* AlS, sheet, on the lattice of AlSe: r2SCAN calculated bandgap 2.10 eV
* Na₂SeO (P6̄m2): GW (G0W0@PBE) calculated bandgap 1.46 eV
* AlCl₃ (C2/m), +1.2% biaxial strain in the (001) plane: HSE06@PBE calculated bandgap 6.60 eV
* PdTe (P4₂/m): AM05 calculated bandgap 0.00 eV [observed: PdTe (P63/mmc): band gap 0 eV (a metal, no gap)]